Computed values

Ga4NiCa (space group Pmma) by PET-OMat-S (machine-learned potential) => atomic volume 17.9 Å³/atom
SnZnCu2Se3Te (space group Cm) by r2SCAN => atomic volume 24.4 Å³/atom
Sc2Te (space group I4/mmm) by r2SCAN => atomic volume 22.6 Å³/atom
CuMgP (space group P-62m) by r2SCAN => atomic volume 14.6 Å³/atom
Bi3Sc10Sb5Te2 (space group Amm2) by PET-OMat-S (machine-learned potential) => atomic volume 26.2 Å³/atom
Ni2Ge3O8 (space group C2/m) by HSE06 => atomic volume 10.2 Å³/atom
In2AlMnBa (space group P4/mmm) by optB88-vdW => atomic volume 25.1 Å³/atom
Ga5NP3As (space group R3m) by r2SCAN => atomic volume 18.9 Å³/atom
NbBiO4 (space group I41/a) by MACE-MPA-0 (machine-learned potential) => atomic volume 13.8 Å³/atom [observed: NbBiO4 (P-1): volume 13.55 Å³/atom (diffraction)]
Ni4HfMg3 (space group P4/mmm) by MACE-MPA-0 (machine-learned potential) => atomic volume 14.9 Å³/atom
Ir3V (space group P63/mmc) by r2SCAN+SOC => atomic volume 13.8 Å³/atom [observed: Ir3V (Pm-3m): volume 13.83 Å³/atom (diffraction)]
Ir2RuY4 (space group R-3m) by PBEsol => atomic volume 21.7 Å³/atom
Zn3AuIr2 (space group P4/mmm) by r2SCAN => atomic volume 14.2 Å³/atom
Pd6Sc3Lu2Y (space group Immm) by r2SCAN => atomic volume 19.2 Å³/atom
Cd6K3Rb3As5P (space group P31m) by HSE06 => atomic volume 31.2 Å³/atom
BiSn2In4Co4Sb (space group Pm) by r2SCAN => atomic volume 19.8 Å³/atom
AgZn2Ga (space group R3m) by PBEsol => atomic volume 15.6 Å³/atom
FeNbScGe2 (space group C2/m) by r2SCAN => atomic volume 16.1 Å³/atom
MnV2Co6Ge3 (space group Immm) by r2SCAN => atomic volume 11.7 Å³/atom
AlIn3N2P2 (space group Cm) by r2SCAN => atomic volume 19.0 Å³/atom
CaPbTeS (space group P4/mmm) by r2SCAN => atomic volume 29.8 Å³/atom
SrAg2Al2 (space group P4/nmm) by PBEsol => atomic volume 21.4 Å³/atom
AuLaSrSTe2 (space group Cmcm) by PBEsol => atomic volume 27.9 Å³/atom
IrAsTe (space group P213) by PET-OMAD-S (machine-learned potential) => atomic volume 19.7 Å³/atom